Computed values

Ba2ZnBi2 in C2/c was studied in DFT-HSE06, where its computed widest gap near the Fermi level equals 0.585 eV and its computed gap between filled and empty levels equals 0.585 eV.
The point defect Ga_{Hg} in ordered Cd0.75Hg0.25S0.5Se0.5 in R3m (1-in-4 replacement) was studied in TASK, where its computed widest gap near the Fermi level equals 1.094 eV and its computed gap between filled and empty levels equals 0.000 eV.
The point defect Hg_{In} in LiZrPdIn in F-43m (1-in-8 replacement) was studied in DFT-HSE06, where its computed widest gap near the Fermi level equals 0.784 eV and its computed gap between filled and empty levels equals 0.000 eV.
Within DFT-HSE06, the point defect O_{N} (next to 2 In and 4 Sc) in ordered Sc0.5In0.25Ga0.25N in Pmmm (1-in-16 replacement) is found to have a computed widest gap near the Fermi level of 1.157 eV and a computed gap between filled and empty levels of 0.000 eV.
Within DFT-PBEsol, the point defect Br_{O} (next to 1 W) in wolframite-type MgWO4 (1-in-16 replacement) is found to have a computed widest gap near the Fermi level of 2.413 eV and a computed gap between filled and empty levels of 0.360 eV. In the lab, undoped MgWO4 (wolframite, monoclinic, P2/c) shows a band gap of 4.06 eV.
Hg substituting for Cu in delafossite YCuO2 in R-3m (1 in 7) was studied in DFT (LDA) (remark: doubtful: the moment doesn't fit the electron count, so bands are partly filled on this k-mesh), where its computed widest gap near the Fermi level equals 1.026 eV and its computed gap between filled and empty levels equals 0.000 eV. In the lab, undoped YCuO2 (phase not stated) shows an optical gap of 3.5 eV.
The point defect V_{Rb}⁰ in RbAlS2 in C2 (supercell of 32 atoms) was studied in HSEsol, where its computed widest gap near the Fermi level equals 4.076 eV and its largest spin moment on one atom equals 0.106 μB.
BiGaO3 in Pnma was studied in DFT-PBEsol, where its computed widest gap near the Fermi level equals 2.882 eV and its computed gap between filled and empty levels equals 2.882 eV.
Within DFT-r2SCAN, the point defect H_{O} (next to 1 In and 2 Ta) in wolframite-type InTaO4 (dopant: H, 12.5%) is found to have a computed widest gap near the Fermi level of 3.511 eV and a computed gap between filled and empty levels of 0.000 eV.
Within SCAN0, Ti2Si3C5 in I-4m2 is found to have a computed widest gap near the Fermi level of 1.974 eV and a computed gap between filled and empty levels of 1.974 eV.
The point defect Ca_{Ba} in BaHSI in P63mc (1-in-8 replacement) was studied in DFT-HSE06, where its computed widest gap near the Fermi level equals 4.668 eV and its computed gap between filled and empty levels equals 4.668 eV.
The point defect In_{Pb} (site 2 of 2) in ordered Cs1.5Rb0.5CdPb in Pm (1-in-8 replacement) was studied in HISS (remark: doubtful), where its computed widest gap near the Fermi level equals 0.446 eV and its computed gap between filled and empty levels equals 0.446 eV.
KNaZn3O4 in Cm was studied in DFT-HSE06, where its computed widest gap near the Fermi level equals 2.861 eV and its computed gap between filled and empty levels equals 2.861 eV.
The point defect Cl_{Se} (site 1 of 2) in Ge3Se2Te in P3m1 (1-in-8 replacement) was studied in DFT-HSE06, where its computed widest gap near the Fermi level equals 0.603 eV and its computed gap between filled and empty levels equals 0.000 eV.
Within DFT-PBEsol, the point defect I_{Se} (site 1 of 2) in BeCdSe2 in Pna21 (1-in-16 replacement) is found to have a computed widest gap near the Fermi level of 1.770 eV and a computed gap between filled and empty levels of 0.000 eV.
The point defect Se_{O} (next to 1 Nb and 2 Sc) in monoclinic wolframite ScNbO4 (1-in-16 replacement) was studied in B3PW91, where its computed widest gap near the Fermi level equals 3.745 eV and its computed gap between filled and empty levels equals 3.745 eV. In the lab, undoped ScNbO4 (monoclinic wolframite-type, P2/c) shows a band gap of 4.8 eV (powder, UV-vis diffuse reflectance).
Within rVV10, the point defect Se_{S} in MoSTe in Pnma (1-in-8 replacement) is found to have a computed widest gap near the Fermi level of 0.682 eV and a computed gap between filled and empty levels of 0.682 eV.
Within B3LYP, a neutral N interstitial in Ga7AlN5P3 in Pm (32-atom cell) is found to have a computed widest gap near the Fermi level of 0.926 eV, a computed gap between filled and empty levels of 0.926 eV, a net spin moment of the cell of 1 μB and a largest spin moment on one atom of 0.346 μB.
The point defect Sb_{Te} in Cs2TeO3 in P3 (1-in-6 replacement) was studied in DFT-HSE06, where its computed widest gap near the Fermi level equals 2.624 eV, its computed gap between filled and empty levels equals 1.998 eV, its net spin moment of the cell equals 1 μB and its largest spin moment on one atom equals 0.237 μB.
A neutral As-on-In antisite (site 3 of 4) in In4Al2P3As3 in Pmm2 (24-atom cell) was studied in DFT-HSE06, where its computed widest gap near the Fermi level equals 0.686 eV and its computed gap between filled and empty levels equals 0.686 eV.
A neutral Cs vacancy in CsAgAu2Se2 in C2/m (36-atom cell) was studied in DFT-HSE06, where its computed widest gap near the Fermi level equals 2.369 eV and its computed gap between filled and empty levels equals 0.000 eV.
The point defect Al_{Si} (site 2 of 3) in ordered Sn0.0625Ge0.75Si0.1875 in P3m1 (1-in-9 replacement) was studied in DFT-HSE06, where its computed widest gap near the Fermi level equals 0.363 eV and its computed gap between filled and empty levels equals 0.000 eV.
Within GFN1-xTB (tight binding), 2H-WSe2 is found to have a computed widest gap near the Fermi level of 1.350 eV and a computed gap between filled and empty levels of 1.350 eV. Experiment gives it a band gap of 1.22 eV (indirect).
Br substituting for O in rutile TiO2 in P42/mnm (12.5% Br) was studied in DFT (LDA), where its computed widest gap near the Fermi level equals 1.010 eV and its computed gap between filled and empty levels equals 0.000 eV. Measurements on undoped TiO2 (rutile, P42/mnm) find a band gap of 3.0 eV (direct).